We ran HISS on Sn₃Ge₄C [P3m1] (under an applied pressure of 3 GPa) and found that its volume is 22.6 A^3/atom.
When iron tetranitride [P1̄] (under biaxial strain of -3% in the (001) plane) is calculated with DFT-r2SCAN, the lowest Γ-point phonon frequency excluding acoustic modes (imaginary reported as negative) is 335.2 1/cm.
When Zn4SSe3 [I-42m] is calculated with DFT-HSE06, the theoretical bandgap energy is 2.62 eV.
When AgMgInSe₃ [Cm] is calculated with PET-OMat-S (machine-learned potential), the formation enthalpy is -0.69 eV/atom.
When Pt4SSe7 [P3m1] is calculated with r²SCAN+D3(BJ), the formation enthalpy is -0.45 eV/atom.
When Ti₅Al₂ [C2/m] (under an applied pressure of 12 GPa) is calculated with DFT-r2SCAN, the cell length a is 9.083 Å, the cell parameter along the b axis is 3.775 Å, the lattice parameter c is 6.246 Å, the density is 4.579 g/cm3, the ⟨dNN⟩ is 2.721 Å and the shortest Al nearest-neighbour distance is 2.730 Å.
Measurements on SrO2 (I4/mmm) find a volume of 13.76 Å³/atom (diffraction). When SrO2 [Immm] is calculated with vdW-DF3-opt2, the volume is 15.1 A^3/atom.
When Na₃SH [Pm3̄m] is calculated with PET-OMat-S (machine-learned potential), the formation enthalpy is -0.67 eV/atom.
We ran rVV10 on NiPSe [P3m1] and found that its near-Fermi-level density of states (DOS, window half-width ≈ 0.2 eV) is 0.434 states/eV per atom and its average Fermi velocity is 5.934 10⁵ m/s.
We ran r²SCAN+D3(BJ) on InAl₃P₃As [Pmm2] (under biaxial strain of +1.5% in the (001) plane) and found that its total (electronic + ionic) dielectric constant is 10.4.
We ran optB88-vdW on Ag₂LiRhH₆ [P3̄m1] and found that its volume is 12.4 A^3/atom.
We ran DFT-PBEsol on Ga₂BiSbS₈ [Cmmm] and found that its formation enthalpy is -0.09 eV/atom.
We ran HLE17 on Nb3TeSe8 [C2/m] and found that its near-Fermi-level density of states (DOS, window half-width ≈ 0.4 eV) is 0.583 states/eV per atom.
We ran DFT-r2SCAN on Na₂ZnHfSeS₃ [Cm] and found that its density is 3.731 g/cm3, its ⟨dNN⟩ is 2.478 Å, its cell length a is 7.971 Å, its cell parameter along the b axis is 7.883 Å, its lattice parameter c is 7.623 Å and its cell angle beta (conventional cell) is 120.2 degrees.
We ran DFT-HSE06 on aluminum vanadate [Cmcm] and found that its theoretical bandgap energy is 4.75 eV.
We ran r²SCAN+rVV10 on AlB2-type WB2 [P6/mmm] and found that its near-Fermi-level density of states (DOS, window half-width ≈ 0.4 eV) is 0.414 states/eV per atom.